Compound, Space group, experiment, Method, Theoretical band gap [eV]
CdZn4Se5, "I-4, tetragonal", "Cd0.2Zn0.8Se (alloy, zincblende, F-43m): band gap = 2.37 eV (film, 300 K, spectroscopic ellipsometry)", HSE06, 2.24
RhSbAs, "P2_1/c, monoclinic", "band gap = 0.4 eV (ceramic, 300 to 500 K, thermal gap, approximate, resistivity vs temperature)", HSE06, 0.59
RbGe3As3, "Pnma, orthorhombic", -, HSE06, 1.23
Mg5Ta3N8, "R-3m, rhombohedral", -, r2SCAN, 0.00